{"compound": "Rb2PbO3", "space_group": "Cmcm", "method": "DFT (PBEsol)", "unit-cell parameter a [Å]": 10.78, "lattice constant b [Å]": 7.471, "c-axis lattice parameter [Å]": 6.027, "density [g/cm3]": 5.830, "mean nearest-neighbour distance [Å]": 2.318, "shortest Pb–neighbor distance in the first coordination shell [Å]": 2.031, "measured": "Rb2PbO3 (Pnma): density = 5.84 g/cm³ (single crystal, X-ray density, X-ray diffraction)"}
{"compound": "hexagonal Co6VTa", "space_group": "P-6m2, No. 187", "method": "DFT (r2SCAN)", "unit-cell parameter a [Å]": 5.038, "c-axis lattice parameter [Å]": 4.052, "density [g/cm3]": 10.92, "mean nearest-neighbour distance [Å]": 2.444, "shortest Co–neighbor distance in the first coordination shell [Å]": 2.377, "longest Co–neighbour distance in the first coordination sphere [Å]": 2.661}
{"compound": "trigonal PtSnSe4", "space_group": "P-3m1, No. 164", "system": "uniaxial strain ε = +1.5% along [11-20]", "method": "PBE+D3(BJ)", "unit-cell parameter a [Å]": 3.815, "c-axis lattice parameter [Å]": 10.64, "density [g/cm3]": 7.725, "mean nearest-neighbour distance [Å]": 2.628, "shortest Se–neighbor distance in the first coordination shell [Å]": 2.532, "longest Se–neighbour distance in the first coordination sphere [Å]": 2.736}
{"compound": "CuAu-ordered In0.5Ga0.5Sb", "method": "DFT (PBEsol)", "unit-cell parameter a [Å]": 4.451, "c-axis lattice parameter [Å]": 6.329, "density [g/cm3]": 5.670, "mean nearest-neighbour distance [Å]": 2.702}
{"compound": "orthorhombic MoTi", "space_group": "Cmmm, No. 65", "system": "uniaxial strain ε = +2% along [001]", "method": "DFT (LDA)", "unit-cell parameter a [Å]": 3.088, "lattice constant b [Å]": 4.558, "c-axis lattice parameter [Å]": 4.287, "density [g/cm3]": 7.914, "mean nearest-neighbour distance [Å]": 2.642, "shortest Ti–neighbor distance in the first coordination shell [Å]": 2.642}
{"compound": "tetragonal ordered In0.75Ga0.25Se", "space_group": "I422, No. 97", "system": "-2.4% biaxial strain parallel to (110)", "method": "DFT (PBEsol)", "unit-cell parameter a [Å]": 7.764, "c-axis lattice parameter [Å]": 6.531, "density [g/cm3]": 6.164, "mean nearest-neighbour distance [Å]": 2.764, "shortest Se–neighbor distance in the first coordination shell [Å]": 2.603, "longest Se–neighbour distance in the first coordination sphere [Å]": 2.616}
{"compound": "rhombohedral HgGeO3", "space_group": "R32, No. 155", "system": "-2% biaxial strain parallel to (0001)", "method": "DFT (PBEsol)", "unit-cell parameter a [Å]": 5.394, "c-axis lattice parameter [Å]": 13.70, "density [g/cm3]": 9.276, "mean nearest-neighbour distance [Å]": 1.978, "shortest Hg–neighbor distance in the first coordination shell [Å]": 2.174, "longest Hg–neighbour distance in the first coordination sphere [Å]": 2.174}
{"compound": "ilmenite-type MgGeO3", "method": "DFT (LDA)", "unit-cell parameter a [Å]": 4.919, "c-axis lattice parameter [Å]": 13.61, "density [g/cm3]": 5.065, "mean nearest-neighbour distance [Å]": 1.887, "shortest Ge–neighbor distance in the first coordination shell [Å]": 1.858, "longest Ge–neighbour distance in the first coordination sphere [Å]": 1.944, "measured": "a = 4.938, c = 13.743 Å (diffraction), density = 4.97 g/cm³ (ilmenite)"}
{"compound": "HfTiO4", "space_group": "Pmmm", "method": "DFT (PBEsol)", "unit-cell parameter a [Å]": 3.087, "lattice constant b [Å]": 6.638, "c-axis lattice parameter [Å]": 6.677, "density [g/cm3]": 7.048, "mean nearest-neighbour distance [Å]": 1.995, "shortest Hf–neighbor distance in the first coordination shell [Å]": 2.026, "measured": "HfTiO4 (Pbcn): density = 7.21 g/cm³"}
{"compound": "tetragonal ReV2O6", "space_group": "P42/mnm, No. 136", "method": "PBE+U", "unit-cell parameter a [Å]": 4.637, "c-axis lattice parameter [Å]": 9.260}
{"compound": "trigonal TaHf2", "space_group": "P-3m1, No. 164", "system": "P = 1 GPa", "method": "DFT (PBE)", "unit-cell parameter a [Å]": 3.096, "c-axis lattice parameter [Å]": 15.17, "density [g/cm3]": 14.19, "mean nearest-neighbour distance [Å]": 3.051, "⟨d⟩ from the Ta site to its 3 NNs [Å]": 3.006}
{"compound": "trigonal ordered SnS0.75SeTe0.25", "space_group": "P3m1, No. 156", "system": "uniaxial strain ε = +1.5% along [0001]", "method": "r²SCAN+D3(BJ)", "unit-cell parameter a [Å]": 3.787, "c-axis lattice parameter [Å]": 25.18, "density [g/cm3]": 5.386, "mean nearest-neighbour distance [Å]": 2.673, "shortest S–neighbor distance in the first coordination shell [Å]": 2.610, "longest S–neighbour distance in the first coordination sphere [Å]": 2.613}